When Ga₂AlIn₂Sb₅ (R3m) is calculated with r2SCAN+SOC, the cell volume per atom is 31.5 A^3/atom.
When GaB₂N₂P (I-4m2) is calculated with GGA-PBEsol, the cell volume per atom is 9.5 A^3/atom.
We ran HISS on Ba₂SnS₄ (Ama2) and found that its cell volume per atom is 30.4 A^3/atom. Experimentally, Ba2SnS4 (Pna21) has a volume of 29.54 Å³/atom (diffraction).
We ran HSE on Al3P2As (I-4m2) (+1% biaxial strain in the (001) plane) and found that its cell volume per atom is 21.4 A^3/atom.
We ran PET-OMat-S (machine-learned potential) on Sr2PdAl2Ga (P-6m2) and found that its cell volume per atom is 26.3 A^3/atom.
When Ni₂AuCu₃ (P4/mmm) is calculated with GGA-PBEsol, the cell volume per atom is 11.9 A^3/atom.
When CaTiO3 (R3c) is calculated with r²SCAN, the cell volume per atom is 11.4 A^3/atom. As measured, CaTiO3 (Pnma) has a volume of 11.17 Å³/atom (298 K, diffraction).
We ran HSE on LiBa2AgSb2 (P-6m2) and found that its cell volume per atom is 31.8 A^3/atom.
We ran BEEF-vdW on Ta2NbN3 (P63/mmc) and found that its cell volume per atom is 11.0 A^3/atom.
We ran MS-PBEl on PbBi₂SnO₆ (R3) and found that its cell volume per atom is 16.3 A^3/atom.
When Sr₂SnO₂SeS (Cm) (biaxially strained by +0.5% in the (100) plane) is calculated with PET-OMAD-S (machine-learned potential), the cell volume per atom is 20.5 A^3/atom.
We ran WC on SrS₃ (Aea2) and found that its cell volume per atom is 24.0 A^3/atom.
We ran MS-PBEl on HfSe (P-6m2) and found that its cell volume per atom is 19.1 A^3/atom.
When Cu₃As (Pm-3m) is calculated with GGA-PBEsol, the cell volume per atom is 22.9 A^3/atom. In experiments on Cu3As (P-3c1), the volume is 13.48 Å³/atom (diffraction).
When Ba2ZrSnO6 (Fm-3m) is calculated with HSE, the cell volume per atom is 14.4 A^3/atom.
We ran SevenNet-0 (machine-learned potential) on CsLi₂BiBr₆ (R-3) (biaxially strained by -1% in the (10-10) plane) and found that its cell volume per atom is 38.0 A^3/atom.
We ran PET-MAD-S 1.6 (machine-learned potential) on ScYPt₂ (Amm2) and found that its cell volume per atom is 20.4 A^3/atom.
When ZnFeSb (P4/nmm) is calculated with GGA-PBEsol, the cell volume per atom is 16.0 A^3/atom.
When Y₃O₄I (P4/mmm) is calculated with OFR2, the cell volume per atom is 17.5 A^3/atom.
When Zn5S3Te2 (C2) (-3% uniaxial strain along [010]) is calculated with HSE, the cell volume per atom is 23.0 A^3/atom.
We ran PET-OMAD-S (machine-learned potential) on Mg₂NaAlTe₄ (I-42m) and found that its cell volume per atom is 33.6 A^3/atom.
We ran HSE on Ni₂PdIn (P4/mmm) (remark: doubtful: it relaxed to a cell whose proportions differ from the given one's by over 8%) and found that its cell volume per atom is 14.7 A^3/atom.
When Sr2HgO3 (R-3m) is calculated with GGA-PBEsol, the cell volume per atom is 18.6 A^3/atom.
When BaAuSi (Pmma) is calculated with GGA-PBEsol, the cell volume per atom is 26.1 A^3/atom.